Calculated properties

r2SCAN+rVV10 run on Sc4BS3 (Cmmm) finished: cell volume per atom = 17.0 A^3/atom
DFT-r2SCAN run on Ca7AlMo8O32 (P1) finished: cell volume per atom = 12.7 A^3/atom
DFT-PBEsol run on ScZr2In (I4/mmm) finished: cell volume per atom = 21.6 A^3/atom
HSEsol run on Sr8Ca15MgSb16 (Cm) finished: cell volume per atom = 35.1 A^3/atom
r2SCAN+rVV10 run on B2Te3 (Imm2) finished: cell volume per atom = 22.4 A^3/atom
DFT-r2SCAN run on Mg2IrGa (P63/mmc) finished: cell volume per atom = 17.4 A^3/atom
DFT-r2SCAN run on CoNb4S8 (P63/mmc) finished: cell volume per atom = 17.9 A^3/atom
DFT-r2SCAN run on Hf8C3N2 (C2/m) finished: cell volume per atom = 14.8 A^3/atom
DFT-PBEsol run on SnGe2Si (I-42d) finished: cell volume per atom = 24.5 A^3/atom
DFT-HSE06 run on mullite-type PrMn2O5 finished: cell volume per atom = 11.7 A^3/atom [experimental value: volume = 11.64 Å³/atom (diffraction)]
DFT-r2SCAN run on Co2P (P-6) finished: cell volume per atom = 10.6 A^3/atom [experimental value: Co2P (Pnma): volume = 10.92 Å³/atom (diffraction)]
DFT-r2SCAN run on U2Au3Ga (C2/c) finished: cell volume per atom = 20.8 A^3/atom
DFT-HSE06 run on TbMoB4 (Pbam) finished: cell volume per atom = 10.5 A^3/atom
r2SCAN+rVV10 run on ZnIn2GeN4 (Pc) finished: cell volume per atom = 13.3 A^3/atom
DFT-r2SCAN run on Pd13B2 (P-1) finished: cell volume per atom = 14.1 A^3/atom
DFT-r2SCAN run on U2IrC2 (I4/mmm) finished: cell volume per atom = 15.3 A^3/atom [experimental value: volume = 15.12 Å³/atom (diffraction)]